First-principles data

compound & symmetry & experimental value & method & result \\
\hline
rhombohedral CuFe$_2$(PO$_4$)$_3$ & R$\bar{3}$c, no. 167 & - & r2SCAN+U shifted to the HSE06 gap & n$_{⊥c}$ (λ = 589 nm) 1.16; refractive index along the c axis at 589 nm 1.35 \\
Tl3NiMn2Cl9 & P-3m1 & - & r2SCAN+U shifted to the HSE06 gap & n$_{⊥c}$ (λ = 589 nm) 2.05; refractive index along the c axis at 589 nm 2.04 \\
hexagonal Te & P6$_3$mc, no. 186 & Te (P3121): refractive index 4.796 (at 10000 nm, in the basal plane, 295 K), refractive index 6.316 (at 5000 nm, along c, 295 K) & r2SCAN shifted to the HSE06 gap + SOC & n$_{⊥c}$ (λ = 589 nm) 3.61; refractive index along the c axis at 589 nm 4.81 \\
triclinic C$_{12}$H$_{13}$CuN$_3$O$_6$ & P$\bar{1}$, no. 2 & - & r2SCAN+rVV10 shifted to the HSE06 gap & index of refraction at 589 nm along a principal axis tilted 30° from a 1.61; n(589 nm) at 31° from the b axis 1.95; refractive index at 589 nm at 14° to the c axis 2.71 \\
C12H14ClNO2S & P-1 & - & r2SCAN+rVV10 shifted to the HSE06 gap & n(589 nm) at 45° from the b axis 1.55; index of refraction at 589 nm along a principal axis tilted 52° from a 1.82; index of refraction at 589 nm along a principal axis tilted 39° from a 2.05 \\
triclinic C$_8$H$_{11}$Cl$_2$CuN$_2$ & P$\bar{1}$, no. 2 & - & r2SCAN+rVV10 shifted to the HSE06 gap & index of refraction at 589 nm along a principal axis tilted 44° from a 1.64; n(589 nm) at 10° from the b axis 1.91; refractive index at 589 nm at 49° to the c axis 1.96 \\
orthorhombic Rb$_2$MgH$_4$ & Pnma, no. 62 & - & r2SCAN shifted to the HSE06 gap & real part of the refractive index for E ∥ a at 589 nm 1.66; refractive index along the b axis at 589 nm 1.65; refractive index along the c axis at 589 nm 1.65 \\
trigonal ZnCrPuO$_6$ & P$\bar{3}$1c, no. 163 & - & r2SCAN shifted to the HSE06 gap & n$_{⊥c}$ (λ = 589 nm) 2.99; refractive index along the c axis at 589 nm 2.24 \\
FrSbF6 & R-3 & - & r2SCAN shifted to the HSE06 gap & n$_{⊥c}$ (λ = 589 nm) 1.46; refractive index along the c axis at 589 nm 1.47 \\
Rb2W3O9(TeO3) & P31c & - & r2SCAN shifted to the HSE06 gap & n$_{⊥c}$ (λ = 589 nm) 2.11; refractive index along the c axis at 589 nm 2.08 \\
Li2PbTa2O7 & I4/mmm & - & r2SCAN shifted to the HSE06 gap & n$_{⊥c}$ (λ = 589 nm) 2.21; refractive index along the c axis at 589 nm 2.20 \\
triclinic ZnMo$_2$O$_4$ & P1, no. 1 & - & r2SCAN+U shifted to the HSE06 gap & refractive index at 589 nm at 13° to the c axis 2.37; n(589 nm) at 36° from the b axis 2.40; index of refraction at 589 nm along a principal axis tilted 3° from a 2.41 \\
rhombohedral Na$_4$(BrO$_3$)(ClO$_3$)$_3$ & R3, no. 146 & - & r2SCAN shifted to the HSE06 gap & n$_{⊥c}$ (λ = 589 nm) 1.66; refractive index along the c axis at 589 nm 1.64 \\
monoclinic NiN$_2$Se$_2$ & C2/m, no. 12 & - & r2SCAN+rVV10 shifted to the HSE06 gap & real part of the refractive index for E ∥ a at 589 nm 2.42; refractive index along the b axis at 589 nm 2.40; refractive index along c* at a wavelength of 589 nm 3.02 \\
monoclinic SrAs$_2$S$_4$ & Cc, no. 9 & - & r2SCAN+rVV10 shifted to the HSE06 gap & refractive index along the b axis at 589 nm 2.70; RI at 589 nm (close to the ab-plane normal) 2.75; index of refraction at 589 nm along a principal axis tilted 6° from a 2.96 \\
PbN2Cl2 & No. 12 & - & r2SCAN+rVV10 shifted to the HSE06 gap & refractive index at 589 nm at 23° to the c axis 1.78; refractive index along the b axis at 589 nm 1.86; index of refraction at 589 nm along a principal axis tilted 14° from a 1.89 \\